{"formula": "tetragonal strontium lanthanum gallate", "sg": "I4mm", "case": "(110)-plane biaxial strain: +1.5%, cell clamped out of plane", "xc": "GGA-PBEsol", "effective mass of electrons [mₑ]": 0.67}
{"formula": "orthorhombic InGaP2", "sg": "Pmn21", "xc": "GGA-PBEsol", "lattice parameter a [Å]": 3.988, "b lattice parameter [Å]": 8.019, "c [Å]": 5.651, "density ρ [g/cm3]": 4.530, "mean NN distance [Å]": 2.396}
{"formula": "hexagonal close-packed nickel", "case": "+1.6% [1-100] uniaxial strain", "xc": "DFT-LDA", "net spin moment [μB per atom]": 0.65, "observed": "unstrained Ni (fcc, Fm-3m): saturation moment per atom = 0.6 μB"}
{"formula": "Ga4AlBN6", "sg": "P3m1", "xc": "r²SCAN", "hole eff. mass (directional harmonic avg.) [mₑ]": 0.622}
{"formula": "TiCo", "sg": "P-6m2", "xc": "rSCAN", "near-Fermi-level density of states (DOS, window half-width ≈ 0.2 eV) [states/eV per atom]": 1.288, "average Fermi velocity [10⁵ m/s]": 2.325}
{"formula": "rocksalt caesium iodide", "xc": "revPBE", "mean atomic volume [Å³/atom]": 60.2, "observed": "CsI (Pm-3m): volume = 47.62 Å³/atom (diffraction)"}
{"formula": "Si4GeC2Sn", "sg": "Pm", "case": "+4.5% biaxial strain in the (100) plane", "xc": "SevenNet-0 (machine-learned potential)", "energy difference ΔE with respect to the unstrained lattice [meV per atom]": 26.76, "direction-averaged in-plane stress σ_ip (positive for tension) [GPa]": 5.541}
{"formula": "MgCdAlGa3Se8", "sg": "R3m", "xc": "GGA-PBEsol", "remark": "doubtful", "hole eff. mass (directional harmonic avg.) [mₑ]": 0.635}
{"formula": "orthorhombic Hf2VRu3Si3", "sg": "Amm2", "xc": "SevenNet-0 (machine-learned potential)", "lowest q = 0 optical phonon frequency ν_opt (minus sign if imaginary) [1/cm]": 85.27}
{"formula": "rhombohedral Co3NiGeSi3", "sg": "R3", "xc": "GGA-PBE", "near-Fermi-level density of states (DOS, window half-width ≈ 0.2 eV) [states/eV per atom]": 0.393}
{"formula": "rhombohedral GaAlP2", "sg": "R3m", "case": "biaxial ε_∥ = +4.5%, (0001) plane", "xc": "GGA-PBEsol", "energy difference ΔE with respect to the unstrained lattice [meV per atom]": 44.49, "direction-averaged in-plane stress σ_ip (positive for tension) [GPa]": 7.359}
{"formula": "tetragonal PtNiGe", "sg": "I-4m2", "xc": "GGA-PBEsol", "lattice parameter a [Å]": 3.821, "c [Å]": 6.122, "density ρ [g/cm3]": 12.13, "mean NN distance [Å]": 2.448}
{"formula": "CuBiF4", "sg": "R-3m", "case": "at 10 GPa", "xc": "r²SCAN", "remark": "doubtful", "hole eff. mass (directional harmonic avg.) [mₑ]": 5.635}
{"formula": "GeSiO4", "sg": "P-421m", "xc": "PBE0@PBE", "calculated E_gap [eV]": 5.72}
{"formula": "monoclinic Al6PAs5", "sg": "Pm", "case": "biaxial ε_∥ = -4.5%, (001) plane", "xc": "rSCAN", "calculated E_gap [eV]": 1.18}
{"formula": "2H-ScCuO2", "sg": "P63/mmc", "case": "-1.2% biaxial strain in the (10-10) plane", "xc": "PET-OMat-S+D3(BJ) (machine-learned potential)", "remark": "without LO-TO splitting", "highest phonon wavenumber at q = 0 (without LO–TO splitting) [1/cm]": 765}
{"formula": "rhombohedral Pb3AsPO8", "sg": "R3m", "case": "under 2 GPa", "xc": "DFT-LDA", "ΔV/V_0 [%]": -1.960}
{"formula": "Ca3AsBiO7", "sg": "I4mm", "xc": "WC", "remark": "doubtful: it includes the strain energy of another functional's geometry", "E_f [eV/atom]": -1.92}
{"formula": "PNbS4", "sg": "Cm", "xc": "r²SCAN+D3(BJ)", "mean P-site bond distance (CN = 6) [Å]": 2.334}
{"formula": "orthorhombic Hf5Ni9As7", "sg": "Amm2", "xc": "GGA-PBE", "largest local spin magnetic moment μ_spin [Bohr magnetons]": 0.000}
{"formula": "Fe3SbO4F3", "sg": "R32", "xc": "PBE+U", "net spin moment [μB per atom]": 0.00}
{"formula": "Zr2Ge2SeO", "sg": "P4mm", "xc": "MACE-MPA-0 (machine-learned potential)", "mean atomic volume [Å³/atom]": 17.3}
{"formula": "orthorhombic FePdB2", "sg": "Amm2", "case": "constrained to the FeNiB2 lattice", "xc": "GGA-PBEsol", "net spin moment [μB per atom]": 0.24}
{"formula": "GdAgS2", "sg": "R3m", "case": "-3.6% biaxial strain in the (0001) plane", "xc": "MACE-MPA-0 (machine-learned potential)", "mean atomic volume [Å³/atom]": 25.9, "observed": "unstrained GdAgS2 (P21): volume = 22.65 Å³/atom (diffraction)"}
{"formula": "monoclinic MgZnO2", "sg": "Cm", "case": "biaxial ε_∥ = -3%, (001) plane", "xc": "rigid-ion Morse (force field)", "energy difference ΔE with respect to the unstrained lattice [meV per atom]": 11.96, "direction-averaged in-plane stress σ_ip (positive for tension) [GPa]": -5.665}
{"formula": "hexagonal InSc3N4", "sg": "P-6m2", "xc": "SevenNet-l3i5 (machine-learned potential)", "E_f [eV/atom]": -1.31}
{"formula": "rhombohedral Li3In2", "sg": "R-3m", "xc": "GGA-PBE", "near-Fermi-level density of states (DOS, window half-width ≈ 0.2 eV) [states/eV per atom]": 0.215, "ħω_p (directional average) [eV]": 5.341, "intraband plasma frequency ω_p (E ∥ ab) [eV]": 5.709, "ω_p ∥ c [eV]": 4.514, "bulk resistivity × MFP, directional mean [10⁻¹⁶ Ω m²]": 17.09, "bulk resistivity × MFP, basal plane [10⁻¹⁶ Ω m²]": 15.09}
{"formula": "tetragonal HfSnO4", "sg": "P-4m2", "xc": "B3LYP", "calculated lowest direct band-gap energy E_dir [eV]": 3.657}
{"formula": "hexagonal K3FeCo2F9", "sg": "P63/mmc", "xc": "PBE+U", "E_f [eV/atom]": -2.70}
{"formula": "orthorhombic Cr2Te2O7", "sg": "Imma", "xc": "PBE+U", "mean atomic volume [Å³/atom]": 12.8}
{"formula": "HfO2", "sg": "P42/nmc", "xc": "BLYP", "remark": "doubtful: it includes the strain energy of another functional's geometry", "energy per atom referenced to the C2/m structure [meV per atom]": 47.02}
{"formula": "tetragonal Ca2PbSnF8", "sg": "P4mm", "xc": "HSE06@PBE", "calculated E_gap [eV]": 4.19}